Y4SeO2 (R-3m), +1% biaxial strain in the (11-20) plane | DFT-PBEsol | calculated band gap: 0.0 eV
Y3ScO6 (R3), +0.8% uniaxial strain along [0001] | hybrid DFT (HSE06) | calculated band gap: 6.3 eV
Ca1 Pb2 S3 (I4/mmm, No. 139) | HSEsol | calculated band gap: 1.4 eV
La2 Ni3 Sb4 Zn1 (P-4m2, No. 115), uniaxial strain ∥ [110]: -0.5% | OFR2 | calculated band gap: 0.0 eV
S10 V4 Zr1 (P-3m1, No. 164), -3% biaxial strain parallel to (0001), zero out-of-plane strain | PBEsol+DMFT | calculated band gap: 0.0 eV
Ga1 In7 P5 Sb3 (R3m, No. 160) | HISS | calculated band gap: 0.2 eV
Ba2MgS2Br2 (I4/mmm), +2.4% biaxial strain in the (001) plane | DFT (r2SCAN) | calculated band gap: 3.1 eV
Co3 Ni1 (P63/mmc, No. 194), uniaxial strain ∥ [1-100]: -1.6% | DFT-PBEsol | calculated band gap: 0.0 eV
Cd1 S4 Sn4 Te1 (I4/m, No. 87) | sX-LDA | calculated band gap: 0.4 eV
Bi1 Lu4 S4 Sb1 (P4/mmm, No. 123), in the Gd4BiSbS4 lattice | hybrid DFT (HSE06) | calculated band gap: 0.0 eV
Ag2 Al4 Cu1 (R3m, No. 160), -3% biaxial strain parallel to (0001), zero out-of-plane strain | hybrid DFT (HSE06) | calculated band gap: 0.0 eV
TaNbAsO7F (Amm2) | hybrid DFT (HSE06) | calculated band gap: 1.5 eV
O'3-sodium nickel oxide (C2/m, No. 12), +1.5% biaxial strain parallel to (001), zero out-of-plane strain | r2SCAN+rVV10 (remark: doubtful: the gap is so narrow that the bands may be crossed or inverted) | calculated band gap: 0.1 eV
Al2 Se1 Te1 (P-6m2, No. 187) | HSE06+D3 | calculated band gap: 1.7 eV
Cd2 Mg6 S5 Te3 (P3m1, No. 156) | hybrid DFT (HSE06) | calculated band gap: 1.4 eV
Hf5 Te4 (I4/m, No. 87), +1% biaxial strain parallel to (001), zero out-of-plane strain | DFT (r2SCAN) | calculated band gap: 0.0 eV
Sr4PbSe5 (I4/mmm) | DFT (r2SCAN) | calculated band gap: 1.6 eV
HP-Bi2O3 (P31c) | hybrid DFT (HSE06) | calculated band gap: 2.6 eV; vs expt.: Bi2O3 (P21/c): band gap = 2.8 eV (approximate)
barium dititanate (C2/m, No. 12), [100], [010] shear strain component = +2.25% | hybrid DFT (HSE06) (remark: doubtful: the cells may differ in a second way, such as a distortion that only some of them made, so their differences needn't come from the stated change) | calculated band gap: 3.5 eV; vs expt.: BaTi2O5 (C2): optical gap = 3.4 eV (roughly, at an unstated temperature, from the optical absorption edge, on a single crystal)
sodium chromium disulfide (P-3m1, No. 164), in the NaCrSe2 lattice | HISS | calculated band gap: 2.6 eV
LuGa2Al2 (I4/mmm), +2% biaxial strain in the (001) plane | r2SCAN-L | calculated band gap: 0.0 eV
Ga3 In5 S1 Se7 (P3m1, No. 156), +2.4% (0001) biaxial strain | HSE06+D3 | calculated band gap: 0.9 eV
HgMnSeTe (P-4m2) | hybrid DFT (HSE06) (remark: not the ground state) | calculated band gap: 0.6 eV
red lead (Pb3O4), ε = -3.6% along [110], all other strain components zero | DFT-PBEsol | calculated band gap: 1.1 eV; vs expt.: unstrained Pb3O4 (red lead, P42/mbc): band gap = 2.14 eV
Sc5Ag4In (P4/mmm), +1.5% biaxial strain in the (001) plane | vdW-DF3-opt1 | calculated band gap: 0.0 eV
NbGa (Pnma) | LAK | calculated band gap: 0.0 eV
Ca2 Cr1 I1 O3 (P4/nmm, No. 129) | HSE12 | calculated band gap: 4.1 eV
MgCu2In2S5 (P1), Cm order | CAM-B3LYP | calculated band gap: 4.1 eV
Ca3Ga2O6 (I4/mmm), +2% uniaxial strain along [100] | DD-RSH-CAM | calculated band gap: 4.8 eV
corundum-type Mg4Ta2O9 (P-3c1, No. 165), under an applied pressure of 12 GPa | TPSSh | calculated band gap: 5.4 eV
Ag1 In5 (Cmmm, No. 65), +0.8% (100) biaxial strain | vdW-DF-cx | calculated band gap: 0.0 eV
B3 Cs1 S5 (P1, No. 1) | hybrid DFT (HSE06) | calculated band gap: 3.5 eV